Computed values

compound, space group, case, functional, remark, result, observed
NpCuSe₂, "P2₁/c, monoclinic", -, GGA-PBEsol, -, calculated band gap 0.0 eV, -
WReSeS3, -, "sheet, +2% uniaxial strain along a shortest lattice vector, other dimensions held", LDA, doubtful, work function 4.3 eV, -
hexagonal tungsten(VI) oxide, "P6/mmm, hexagonal", +1.12% shear strain between [1-100] and [0001], r²SCAN, -, electron effective mass 0.28 m_e, "unstrained WO3 (P21/c): electron mass = 0.9 m_e (298 K, approximate value)"
MgCo₄Ga₃, "P4/mmm, tetragonal", -, GGA-PBEsol, -, volume 12 Å³/atom, -
SbPOCl₈, "Pnma, orthorhombic", -, r2SCAN+D3(BJ), without LO-TO splitting, highest zone-center phonon 1154 cm-1, -
ordered MoTe₁.₇₅Se₀.₂₅, "Cm, monoclinic", -3.6% biaxial strain in the (100) plane, r²SCAN, -, calculated band gap 0.8 eV, -
Be2Zn2S3Se, P3m1, -, GGA-PBEsol, doubtful, electron effective mass 0.21 m_e, -
ordered Mg₀.₆Zn₀.₄Te, "Cm, monoclinic", -, GGA-PBEsol, -, mean distance from the Mg site to its 4 nearest neighbours 2.779 Å, -
CsLiTeBr₄Cl₂, "C2, monoclinic", at 2 GPa, HSE06, -, volume 33 Å³/atom, -
CaFe2Si2, I4/mmm, at 2 GPa, r2SCAN+SOC, -, "density of states within about 0.2 eV of the Fermi level 0.414 states/eV per atom; largest spin moment on one atom 2.208 μB; largest orbital moment on one atom, in size 0.057 μB", -
HfCr₂N, "Amm2, orthorhombic", -, PBEsol+DMFT, -, largest lasting moment of a d shell in the paramagnet 2.340 μB; largest instantaneous moment of a d shell 2.998 μB, -
AgScSeTe, "R3m, rhombohedral", -, GGA-PBEsol, -, volume 24 Å³/atom, -
BSe, P63/mmc, -, HSE12s, -, calculated band gap 0.0 eV, -
ScPt₂Ga₇, "I4/mmm, tetragonal", +1.2% biaxial strain in the (110) plane, r²SCAN, -, lattice constant a 4.204 Å; lattice constant c 19.77 Å; density 8.774 g/cm³; mean distance to the nearest neighbour 2.614 Å; shortest distance from Pt to its first shell of neighbours 2.517 Å; longest distance from Pt to its first shell of neighbours 2.619 Å, -
Ti₃RuCoCu, "I4/mmm, tetragonal", -1.5% biaxial strain in the (001) plane, PET-OMat-S (machine-learned potential), -, "energy relative to the unstrained cell 3.894 meV/atom; mean in-plane stress, positive in tension -2.880 GPa", -
HfNi6Ge6, P6/mmm, -1.5% biaxial strain in the (0001) plane, r²SCAN, -, strain normal to the (0001) plane 0.806 %, -
InSiGe₂C₃N, "Pm, monoclinic", -, GGA-PBEsol, without LO-TO splitting, highest zone-center phonon 788 cm-1, -
LiRhS₂, "R-3m, rhombohedral", -, GGA-PBEsol, -, elastic constant C13 43.41 GPa; elastic constant C33 76.88 GPa; elastic constant C44 21.30 GPa; Poisson's ratio (Hill average) 0.307; longitudinal speed of sound in a polycrystal 4.978 km/s; transverse speed of sound in a polycrystal 2.626 km/s, -
BaAuGe3, I4mm, -, r²SCAN, -, volume 23 Å³/atom, -
monoclinic Pt₃Si, -, -3% biaxial strain in the (100) plane, GGA-PBEsol, -, volume 14 Å³/atom, -
CaAu4P2, R-3m, -, vdW-DF3-opt2, -, density of states within about 0.2 eV of the Fermi level 0.172 states/eV per atom, -
HfZrNi₂Au, "Cmmm, orthorhombic", +1% biaxial strain in the (001) plane, PET-OMat-S (machine-learned potential), -, "energy relative to the unstrained cell 1.590 meV/atom; mean in-plane stress, positive in tension 1.608 GPa", -
C10H5ClSe3, P-1, -, rVV10, -, formation energy 0.1 eV/atom, -
Be₃CdCu₃S₇, "R3m, rhombohedral", -, GGA-PBEsol, -, volume 17 Å³/atom, -
BaLaPt, "P4/nmm, tetragonal", -, SOGGA, without LO-TO splitting, highest zone-center phonon 132 cm-1, -
LiPt₂, "Fd-3m, cubic", -, r²SCAN, -, volume 17 Å³/atom, volume = 18.29 Å³/atom (diffraction)
Ca₂Zn₅Al₂, "P4/mmm, tetragonal", -, rSCAN, -, calculated band gap 0.0 eV, -
AgFeRh4Al2, P4/mmm, -, r²SCAN, -, transverse speed of sound in a polycrystal 2.986 km/s; elastic Debye temperature 414.2 K, -
niobium subcarbide, "P-3m1, trigonal", +2% biaxial strain in the (11-20) plane, HSE06, -, calculated band gap 0.0 eV, "unstrained NbC0.5 (alloy, orthorhombic): band gap = 0 eV (a metal, no gap)"
GeSi₅, "P3m1, trigonal", "+2.4% uniaxial strain along [11-20], other dimensions held", GGA-PBEsol, -, "energy relative to the unstrained cell 6.310 meV/atom; uniaxial stress, positive in tension 3.993 GPa", -
C₁₀H₂F₄O₂S, "P-1, triclinic", at 2 GPa, GW (G0W0@r2SCAN), -, calculated band gap 5.4 eV, -
PtTl₂F₆, "P-3m1, trigonal", -, PET-MAD-S 1.6 (machine-learned potential), -, bulk modulus 31 GPa, -